| Formula | Symmetry | System | experiment | Theory | Remark | Result |
|---|---|---|---|---|---|---|
| ZrSc3Ag4Ga4 | C2/m | - | - | GGA-PBEsol | - | ΔEf -0.5 eV/atom |
| MgVN2 | R-3m | - | - | r²SCAN | - | density of states within about 0.2 eV of the Fermi energy 0.602 states/eV per atom; avg. Fermi velocity vF 2.913 10⁵ m/s |
| ordered Li3As0.5Sb0.5 | P-6m2 | - | - | LDA | - | effective mass of electrons 0.27 m_e |
| ZrMo5 | P4/mmm | - | - | LDA+U+SOC | - | calculated energy gap 0.0 eV |
| Rh2O3(II)-type In2O3 | - | -1.5% strain applied along the [010] axis | unstrained In2O3 (R-3c): volume = 12.61 Å³/atom (diffraction) | r²SCAN+D4 | - | volume 12 Å³ per atom |
| AgPbSeF | P4/nmm | - | - | SevenNet-0 (machine-learned potential) | - | ΔEf -1.0 eV/atom |
| Mo2Pt3Ni | P-6m2 | - | - | HSEsol | - | G_Hill 44.56 GPa; VRH-averaged elastic modulus E 127.2 GPa; C11 342.8 GPa; C12 329.4 GPa; C13 184.8 GPa; C33 525.5 GPa |
| Ca2PtGaO6 | R-3 | - | - | GGA-PBEsol | - | isotropic aggregate VS 2.513 km/s; Debye temperature from elastic constants 377.8 K |
| HgZn2SSe2 | Imm2 | - | - | GGA-PBEsol | - | ΔEf -0.5 eV/atom |
| ordered GaP0.25As0.75 | P-4m2 | - | GaP0.25As0.75 (alloy, F-43m): band gap = 1.72 eV (film, photoluminescence) | GGA-PBEsol | - | calculated minimum direct band gap 0.733 eV |
| Sr4Au2N | I4/mmm | - | - | HSE | - | calculated energy gap 0.0 eV |
| Sm2ZnAl | P4/mmm | - | - | GGA-PBEsol | - | volume 24 Å³ per atom |
| MgCdZnSe3 | Imm2 | - | - | GGA-PBEsol | doubtful | mean high-frequency relative permittivity 6.481; mean long-wavelength refractive index 2.546 |
| Cs3Ag2Cl2Br3 | I4/mmm | +2% uniaxial strain along [110] | - | r²SCAN | without LO-TO splitting | highest-frequency Γ mode without LO–TO splitting 193 cm⁻¹ |
| TiPtAu | I4mm | - | - | MACE-MPA-0 (machine-learned potential) | - | G_Hill 61.49 GPa; VRH-averaged elastic modulus E 165.3 GPa; C11 213.5 GPa; C12 176.1 GPa; C13 129.7 GPa; C33 300.5 GPa |
| SrSnN2O8 | C2/m | - | - | HSE | - | calculated minimum direct band gap 4.689 eV |
| CdY2PbO6 | R3 | - | - | SevenNet-l3i5 (machine-learned potential) | - | ΔEf -2.2 eV/atom |
| HfSiGe2O8 | Cmmm | - | - | OFR2 | - | calculated minimum direct band gap 2.457 eV |
| Zr8AgAuIn2 | C2/m | - | - | GGA-PBEsol | - | density of states within about 0.4 eV of the Fermi energy 0.901 states/eV per atom |
| ordered MgAuAl0.5Ga0.5 | P-4m2 | - | - | r²SCAN | - | volume 20 Å³ per atom |
| Y2Co2In | Immm | - | - | HSE | doubtful: the run may have ended in a false, metastable or unconverged electronic or spin state | lowest zone-center optical phonon frequency (negative if imaginary) -361.9 cm⁻¹ |
| Ta3TiW2C3 | P3m1 | - | - | HISS | - | volume 13 Å³ per atom |
| Na2YLiI5Br | P1 | - | - | PET-OMat-S (machine-learned potential) | - | bulk modulus K 10 GPa |
| Rb2ZrCl2I4 | C2/m | - | - | PET-OMAD-S (machine-learned potential) | without LO-TO splitting | highest-frequency Γ mode without LO–TO splitting 308 cm⁻¹ |